Calculated properties

compound  symmetry  case  functional  remark  result  experiment
Rb<sub>4</sub>P<sub>2</sub>Se<sub>9</sub>  C2/c  -  r²SCAN+rVV10  -  ΔH<sub>f</sub> -0.80 eV atom⁻¹  -
GaHf<sub>4</sub>Ge  I422  -  r²SCAN  -  shear modulus 91 GPa; E 223 GPa  -
wolframite-type MoMnO<sub>4</sub>(11-1)  -  -  r²SCAN+U  -  E<sub>surf</sub> 0.69 J/m²  -
Al<sub>4</sub>GaSb<sub>5</sub>  Imm2  -  r²SCAN  -  maximum directional lattice thermal conductivity at 300 K from the Boltzmann transport equation with r2SCAN 42.77 W/m-K; increase in κ<sub>L</sub> from natural abundance to isotopically pure at 300 K in r2SCAN 2.2 %  -
Nb<sub>3</sub>Te<sub>4</sub>(21-30)  P6<sub>3</sub>/m  -  r²SCAN+rVV10  -  E<sub>surf</sub> 0.78 J/m²  -
GeAs<sub>3</sub>Se<sub>6</sub>(01-12)  R3  -  r²SCAN+rVV10  -  E<sub>surf</sub> 0.23 J/m²  -
WAg<sub>2</sub>Se<sub>4</sub>  I-42m  -  an optimally tuned hybrid (PBE-based, with a spin-orbit correction)  -  excess of the minimum direct energy gap over E<sub>g</sub> as predicted by the optimally tuned hybrid 0.33 eV  -
GaDy<sub>3</sub>O<sub>6</sub>  Cmc2<sub>1</sub>  -  r²SCAN  -  volume per atom 13.2 Å3/atom  volume = 13.43 Å³/atom (diffraction)
Zn<sub>2</sub>Ca<sub>3</sub>Li<sub>5</sub>  P4/mbm  -  r²SCAN  -  K<sub>0</sub> 22 GPa  -
Zn<sub>3</sub>Au<sub>3</sub>Ag<sub>2</sub>  Immm  -  r²SCAN  -  ΔH<sub>f</sub> -0.15 eV atom⁻¹  -
RhSi  Pnma  -  r²SCAN  -  density 7.96 g/cm3; E<sub>compound</sub> − E<sub>competing</sub> phases -49 meV atom⁻¹; cohesive energy per atom 5.89 eV atom⁻¹; density of states at the Fermi energy 0.27 per eV per atom  density = 8.071 g/cm³ (MnP type, X-ray density)
HgMgSe<sub>2</sub>  P-4m2  -  r²SCAN+rVV10  -  magnetization M 0.00 μB per atom  -
HfTeS  P3m1  -  LDA  -  ΔH<sub>f</sub> -1.20 eV atom⁻¹  -
BiLa<sub>4</sub>Te<sub>7</sub>  P-4m2  -  r²SCAN+rVV10  -  volume per atom 32.0 Å3/atom  -
PdIn4  P4/nbm  -  optB86b-vdW  -  magnetization M 0.00 μB per atom  -
MoLaO<sub>4</sub>(021)  P2<sub>1</sub>/c  -  r²SCAN  may be polar  E<sub>surf</sub> 0.80 J/m²  -
Cd<sub>3</sub>Te<sub>2</sub>S  P3m1  -  TASK  -  calculated difference between the minimum direct gap and the fundamental gap with the TASK functional 0.00 eV  -
TiSiO<sub>3</sub>  C2/m  -  r²SCAN+U+rVV10  the magnetic order is undecided  magnetization M 0.00 μB per atom  -
Sn2GeSi  I-42d  -  HSE06  -  largest eigenvalue of the κ<sub>l</sub> tensor at 300 K (HSE06 + BTE) 62.94 W/m-K  -
Ga2SiS  I-42d  -  r²SCAN's bands fitted to HSE06's (with spin-orbit coupling)  -  input bandgap (HSE06+SOC) 2.05 eV  -
Sc2Mo  Cmcm  -  r²SCAN  -  shear modulus 21 GPa; E 57 GPa  -
Cu<sub>6</sub>LaCa<sub>2</sub>  Imma  -  r²SCAN  -  ω<sub>p</sub>,mid/ω<sub>p</sub>,max (principal values) 0.98; solar absorptance of a flat surface 35 %; visible light transmittance of a film 200 nm thick 0.00 %; −ε′/ε″ (555 nm) 0.50; reflectivity at 555 nm 58 %; 555 nm reflectivity contrast between light polarizations 11 points  -
W<sub>2</sub>Li<sub>2</sub>O<sub>7</sub>  P-1  -  HSE06  -  HSE06 lattice thermal conductivity in the a direction at 300 K from the phonon BTE 5.92 W/m-K; phononic thermal conductivity κ<sub>ph</sub> parallel to the crystallographic b axis at 300 K from the BTE at the HSE06 level 3.07 W/m-K; HSE06 κ<sub>ph</sub>(300 K) along the crystallographic c axis from the Peierls–Boltzmann equation 4.37 W/m-K; phonon mean free path at which the normalized cumulative κ<sub>L</sub> reaches 0.5 (BTE with HSE06, T = 300 K) 50.6 nm; direction-averaged LTC in the isotopically pure limit at 300 K (phonon BTE at the HSE06 level) 4.49 W/m-K; τ<sub>4ph</sub>⁻¹/τ<sub>tot</sub>⁻¹ for heat-carrying phonons at T = 300 K (HSE06, Boltzmann equation) 7.2 %  -
NiTeO<sub>3</sub>  Pnma  -  HSE06  -  volume per atom 11.7 Å3/atom  -
PbHgSr  P6<sub>3</sub>mc  -  Meep, on r²SCAN+rVV10  -  extinction ratio of the wire-grid polariser at a wavelength of 248 nm 17.8 dB; wire grid polarizer transmission (248 nm) 44 %  -
InGeS  R-3m  -  r²SCAN+rVV10  -  volume per atom 25.3 Å3/atom  -
Ga<sub>2</sub>MgGeN<sub>4</sub>  I-42m  -  r²SCAN with the gap of HSE06, with independent particles  -  film extinction coefficient at 532 nm 0.00; n (film, λ = 532 nm) 2.26  -
Sn<sub>3</sub>Co<sub>3</sub>Li<sub>4</sub>Sb<sub>2</sub>O<sub>16</sub>  Cm  -  r²SCAN+U  -  K<sub>0</sub> 129 GPa  -
PdSnSe2  Pmn21  -  r²SCAN+rVV10  -  density 7.32 g/cm3; E<sub>compound</sub> − E<sub>competing</sub> phases 30 meV atom⁻¹; cohesive energy per atom 3.76 eV atom⁻¹; density of states at the Fermi energy 0.23 per eV per atom  -
Pd<sub>6</sub>Na<sub>2</sub>P(211)  Fm-3m  -  r²SCAN  -  E<sub>surf</sub> 1.35 J/m²  -
SnIn<sub>4</sub>S<sub>8</sub>  R3m  -  HSEsol  -  static k value 12.3  -
L-Ta<sub>3</sub>LiO<sub>8</sub>  -  temperature: 300  Boltzmann equation in the hybrid HSE06  -  average κ<sub>L</sub> at 300 K (HSE06, BTE) 2.90 W/m-K; κ<sub>L</sub> along the lowest-κ direction at 300 K (HSE06, BTE) 2.42 W/m-K; lattice thermal conductivity anisotropy ratio κ<sub>max</sub>/κ<sub>min</sub> at 300 K (BTE, HSE06) 1.40; average phonon linewidth-to-frequency ratio at 300 K from the Boltzmann transport equation with HSE06 3.22 %; relative coherence contribution to the lattice thermal conductivity at 300 K (BTE, HSE06) 20.39 %  -